{"compound": "CuBr-IV", "space_group": "P4/nmm", "method": "optB88-vdW", "remark": "without LO-TO splitting", "highest zone-center phonon [cm-1]": 170, "experimental value": "CuBr (F-43m): highest zone-centre phonon = 135 cm⁻¹ (77 K, inelastic neutron scattering)"}
{"compound": "L12 PtNi3", "method": "DFT-PBE", "remark": "without LO-TO splitting", "highest zone-center phonon [cm-1]": 246}
{"compound": "Au1 Cl2 Li1", "space_group": "P3m1", "method": "DFT-PBE", "remark": "without LO-TO splitting", "highest zone-center phonon [cm-1]": 333}
{"compound": "MgZn2O3", "space_group": "Imm2", "system": "+3% biaxial strain in the (001) plane", "method": "DFT-PBE", "remark": "without LO-TO splitting", "highest zone-center phonon [cm-1]": 515}